Calculated properties

DSH+SOC run on Pb₇S₂Se₅ (space group C2/m) finished: computed widest gap near the Fermi level = 0.203 eV, computed gap between filled and empty levels = 0.203 eV
PBEsol run on Tl₂Hg₃Se₄ (space group C2/c) finished: computed widest gap near the Fermi level = 0.871 eV, computed gap between filled and empty levels = 0.871 eV; vs measured: optical gap = 1.57 eV (at an unstated temperature)
r2SCAN+rVV10 run on CoTeI (space group Pmmn), freestanding sheet, 1-layer finished: density of states within about 0.2 eV of the Fermi level = 0.308 states/eV per atom
PBEsol run on RhCo (space group P-3m1), (10-10) surface, 6.8 Å film finished: mean distance to the nearest neighbour = 2.461 Å, distance between the film's outermost nuclei = 5.841 Å, shortest distance between two atoms = 2.373 Å
TASK run on VMo₂NbS₈ (space group Cm), neutral Mo vacancy (Vac_Mo) (site 2 of 2), 24-atom supercell (remark: doubtful: the cell, or its vacuum, may be too small for this result) finished: density of states within about 0.4 eV of the Fermi level = 0.335 states/eV per atom
r2SCAN+D4 run on In₁₁GaAl₆As₁₈ (space group P1) finished: computed widest gap near the Fermi level = 0.790 eV, computed gap between filled and empty levels = 0.790 eV
SevenNet-0 (machine-learned potential) run on YCu4As2 (space group P42/mnm), (100) surface, 7.3 Å film finished: surface energy = 0.94 J/m2
BEEF-vdW run on Ta₂NbMoSe₈ (space group P6̄m2) finished: density of states within about 0.4 eV of the Fermi level = 0.546 states/eV per atom
HSE06 run on BeCdSe2 (space group Pna21), (100) surface, 13.5 Å film finished: ionization energy = 6.38 eV
r2SCAN run on MgZn₃O₄ (space group P2₁/m), (010)-oriented surface, 4.5 Å thick finished: surface energy = 2.05 J/m2
PBEsol run on La₄PtPd₃ (space group Pmm2), neutral Pd-on-Pt antisite defect (Pd_Pt), 32-atom supercell finished: density of states within about 0.4 eV of the Fermi level = 0.764 states/eV per atom
PET-OMAD-S (machine-learned potential) run on TiHfNbC₃ (space group I4mm) finished: bulk modulus = 253 GPa
PBEsol run on EuRu2Si2 (space group I4/mmm) finished: bulk modulus = 128 GPa
r2SCAN+rVV10 run on Ta3WMn2 (space group P4/mmm), (101) surface, 11.7 Å film finished: density of states within about 0.2 eV of the Fermi level = 0.568 states/eV per atom, spin polarisation near the Fermi level = 6.28 %, largest spin moment on one atom = 4.115 μB
r2SCAN+rVV10 run on IrNi₃Se₈ (space group P3̄m1), freestanding sheet, 3-layer slab finished: density of states within about 0.2 eV of the Fermi level = 0.300 states/eV per atom
SOGGA run on CoNi2Zn (space group I4/mmm), (100) surface, 5.3 Å film finished: net magnetic moment = 0.66 μB/atom
mTASK run on Ag₃Cu (space group P4/nmm) finished: computed band gap = 0.00 eV
BEEF-vdW run on TiSiO₄ (titanium orthosilicate) (space group F4̄3m), neutral Ti-on-Si antisite defect (Ti_Si), vs. pure elements, 24 atoms/cell finished: formation energy = -0.31 eV
AM05 run on K₂ZnO₂ (space group Ibam), neutral Li interstitial (Liᵢ), vs. pure elements, 30 atoms/cell finished: formation energy = 1.41 eV
PET-MAD-S 1.6 (machine-learned potential) run on Zr₅AgSn₃ (space group P6₃/mcm) finished: formation energy = -0.55 eV/atom
rev-vdW-DF2 run on Sc2RuNi (space group Fm-3m) finished: density of states within about 0.4 eV of the Fermi level = 0.467 states/eV per atom
DD-RSH-CAM run on Rb2NaMnF6 (space group I4/mmm), Ni substituting for Mn, 1 in 4 (remark: doubtful: the k-points may have missed a band edge, or a crossing of bands) finished: computed gap between filled and empty levels = 0.488 eV
r2SCAN+rVV10 run on MoCl4 (space group C2/m) finished: density = 3.450 g/cm³, mean distance to the nearest neighbour = 2.344 Å, lattice constant a = 11.66 Å, lattice constant b = 6.463 Å, lattice constant c = 8.113 Å, β of the conventional cell = 131.5 °; vs measured: MoCl4 (phase not stated): density = 3.192 g/cm³
r2SCAN run on Au₄CuGa (space group Cmmm) finished: formation energy = -0.08 eV/atom
TASK run on Sc₂SbSe (space group P6̄m2), As at the Sb position (As_Sb), sublattice concentration 1/12 finished: density of states within about 0.4 eV of the Fermi level = 0.408 states/eV per atom
PBEsol+SOC run on PuSb2 (space group Cmce), (110) surface, 8.6 Å film finished: density of states within about 0.4 eV of the Fermi level = 1.896 states/eV per atom, largest spin moment on one atom = 4.853 μB, largest orbital moment on one atom, in size = 2.627 μB
optB88-vdW run on LiLa₂RuO₆ (space group C2/m), Co at the Ru position (Co_Ru), sublattice concentration 1/4 (remark: not the ground state) finished: computed gap between filled and empty levels = 0.000 eV
HSE06 run on PtPd₈As₂ (space group C2/m), (110)-oriented surface, 7.7 Å thick finished: work function = 4.67 eV
r2SCAN run on Ba₃MnSb₂O₆ (space group P3̄m1), (101̄0)-oriented surface, 5.0 Å thick finished: work function = 3.43 eV
SOGGA11 run on chi-WCo₃, Hf at the W position (Hf_W), sublattice concentration 1/6 finished: density of states within about 0.4 eV of the Fermi level = 0.920 states/eV per atom
HSE06 run on SiBiTe₃, neutral Te-on-Bi antisite defect (Te_Bi) in a sheet, 30-atom supercell finished: computed widest gap near the Fermi level = 1.122 eV, net spin moment of the cell = 1 μB, largest spin moment on one atom = 0.333 μB
HSE06 run on Ga2AlN2As (space group Pm), neutral N vacancy (site 2 of 4), 24-atom cell, from the pure elements (remark: doubtful: it includes the strain energy of another functional's geometry) finished: formation energy = 2.14 eV